monoclinic KCr₃O₈ (#12) was studied in r2SCAN+U, where its mass density equals 3.02 g/cm^3 and its ΔE vs. competing phases equals -24 meV atom⁻¹.
Within r2SCAN+rVV10, monoclinic AcSn₂Br₇ (#4) is found to have a mass density of 5.35 g/cm^3, a ΔE vs. competing phases of 28 meV atom⁻¹ and a cohesive energy of the solid of 3.54 eV atom⁻¹.
tetragonal CeAlSi (#109) was studied in GGA-PBE, where its mass density equals 5.01 g/cm^3, its ΔE vs. competing phases equals -28 meV atom⁻¹, its cohesive energy of the solid equals 4.71 eV atom⁻¹ and its D(EF) equals 2.13 per eV per atom.
hexagonal MnNiGa (#194) was studied in r²SCAN, where its incompressibility equals 138 GPa. In experiments on it, the bulk modulus is 93.7 GPa (hexagonal, low-pressure, 300 K, synchrotron powder XRD in diamond anvil cell).
hexagonal BaThF₆ (#174) was studied in PBE0, where its E_f equals -4.26 eV atom⁻¹.
triclinic SeOBr₂ (#2) was studied in r2SCAN+D4, where its mass density equals 3.80 g/cm^3 and its ΔE vs. competing phases equals 14 meV atom⁻¹. Experiment gives SeOBr2 (phase not stated) a density of 3.5 g/cm³.
hexagonal Be₂SiC₂ (#186) was studied in GGA-PBE, where its mass density equals 2.74 g/cm^3, its ΔE vs. competing phases equals 123 meV atom⁻¹ and its cohesive energy of the solid equals 5.65 eV atom⁻¹.
Within GGA-PBE, cubic PrB₁₂ (#225) is found to have a mean atomic volume of 8.4 Å³/atom.